Cu1 S2 Sc1 in P3m1 (ε_[0001] = -0.8%, uniaxial) was studied in RPBE, where its energy relative to the unstrained structure equals 0.456 meV/atom and its uniaxial stress σ (positive in tension) equals -0.871 GPa. Al3 Ga2 N6 Y1 in P3m1 ((0001) biaxial strain, ε = -2.4%) was studied in PBEsol, where its unit-cell edge length a equals 2.940 angstrom, its cell parameter along the c axis equals 14.84 angstrom, its D_calc equals 5.880 g/cc, its average distance from each atom to its closest neighbor equals 2.074 angstrom, its smallest first-neighbour distance of yttrium equals 2.283 angstrom and its longest Y bond length in the first coordination shell equals 2.284 angstrom. I6 Na2 Pb1 Sn1 in P4/mmm (under 1.5 GPa pressure) was studied in PBE+D3(BJ), where its calculated lowest direct bandgap equals 0.188 eV. GaAlO3 in Cm (-1% uniaxial strain along [010]) was studied in PBE, where its unit-cell edge length a equals 12.28 angstrom, its b-axis length equals 2.981 angstrom, its cell parameter along the c axis equals 5.771 angstrom, its D_calc equals 4.681 g/cc, its average distance from each atom to its closest neighbor equals 1.840 angstrom and its smallest first-neighbour distance of oxygen equals 1.788 angstrom. Within GFN1-xTB (tight binding), N8 Si5 Zr1 in I-4 is found to have an electron effective mass m* of 4.13 mₑ. Within TPSS, Fe1 Ge1 Si1 in Fmmm is found to have a net magnetization of 0.00 μB per atom. Within PBE, zinc-blende boron monophosphide is found to have a mean high-frequency relative permittivity of 9.191, a directionally averaged long-wavelength refractive index of 3.032 and a double refraction (ne − no) of 0.000. In the lab, it shows an electronic permittivity of 8.2 (zinc-blende) and a refractive index of 3.1 (zincblende, visible range). Al8 Ba1 Zr1 in C2/m (+3.6% strain along the [010] axis, no transverse cell relaxation) was studied in PBEsol (remark: doubtful), where its energy relative to the unstrained structure equals 7.703 meV/atom. elemental iron in Fm-3m ((001) biaxial strain, ε = +0.8%) was studied in r²SCAN (remark: doubtful), where its electronic DOS in a window of about ±0.2 eV centered on the Fermi energy equals 1.557 states/eV per atom and its average vF equals 3.843 10⁵ m/s. Within PW91, Sr2HfSnO6 in P4/m is found to have an electron effective mass m* of 0.45 mₑ. germanium(II) sulfide in P63mc was studied in WC (remark: doubtful: it includes the strain energy of another functional's geometry), where its heat of formation equals -0.11 eV atom⁻¹. When GeS (orthorhombic, Pnma) is measured, the formation enthalpy is -69 kJ/mol. Within LDA, Cu1 Fe1 Se1 Te1 in Pmm2 ((001) biaxial strain, ε = +0.8%) is found to have a net magnetization of 0.00 μB per atom. Cr2 F3 O9 V4 in Amm2 was studied in PBE+U, where its heat of formation equals -2.58 eV atom⁻¹. Within GFN1-xTB (tight binding), hexagonal diamond elemental silicon in P63/mmc is found to have a c44 of 34.66 GPa. C2 Si1 Ti1 in R3m (ε_[11-20] = -0.8%, uniaxial) was studied in GLLB-SC (remark: doubtful: the k-points may have missed a band edge, or a crossing of bands), where its electron effective mass m* equals 1.16 mₑ. Within r²SCAN, Ga1 In1 O3 in R-3 ((0001) biaxial strain, ε = +1%) is found to have a unit-cell edge length a of 5.291 angstrom, a cell parameter along the c axis of 14.02 angstrom, a D_calc of 6.817 g/cc, an average distance from each atom to its closest neighbor of 1.998 angstrom, a smallest first-neighbour distance of gallium of 1.968 angstrom and a longest Ga bond length in the first coordination shell of 2.081 angstrom. Within r²SCAN+SOC, B1 C2 Ge2 in I4/mmm is found to have an electronic DOS in a window of about ±0.2 eV centered on the Fermi energy of 0.150 states/eV per atom. As1 Ga2 In1 Sb2 in Cm was studied in PET-MAD-S 1.6 (machine-learned potential), where its Hill shear modulus equals 28.63 GPa, its Young's modulus E in the Hill approximation equals 72.08 GPa, its VRH Poisson's ratio equals 0.259, its Vickers hardness (empirical model) equals 4.323 GPa, its longitudinal sound speed in the polycrystalline material equals 3.983 km/s and its vt (polycrystal) equals 2.273 km/s. Within PBEsol, TaTi3Si3Ge in Pmm2 (-1.2% biaxial strain in the (001) plane) is found to have a longest Si bond length in the first coordination shell of 2.954 angstrom and an εzz (z normal to the (001) plane) of 1.272 %. Within LAK, fluorite-type nickel disilicide (+2.4% strain along the [001] axis, no transverse cell relaxation) is found to have an electronic DOS in a window of about ±0.2 eV centered on the Fermi energy of 0.275 states/eV per atom, an average vF of 6.754 10⁵ m/s, an energy relative to the unstrained structure of 5.022 meV/atom and a uniaxial stress σ (positive in tension) of 4.329 GPa. Cu1 In1 Pb2 in P4/mmm was studied in PBE, where its electronic DOS in a window of about ±0.2 eV centered on the Fermi energy equals 0.415 states/eV per atom and its average vF equals 9.766 10⁵ m/s. Lu1 Mn1 Rh2 in Fm-3m was studied in PBE, where its average volume per atom equals 16.4 Å³/atom. Within PBE, Cd5 Hg1 S2 Se4 in P3m1 ((0001) biaxial strain, ε = +1.6%) is found to have an average volume per atom of 29.3 Å³/atom. α-cuprous aluminum chloride was studied in PBEsol, where its average volume per atom equals 24.0 Å³/atom. When CuAlCl4 (Pna21) is measured, the volume is 25.06 Å³/atom (293 K, diffraction).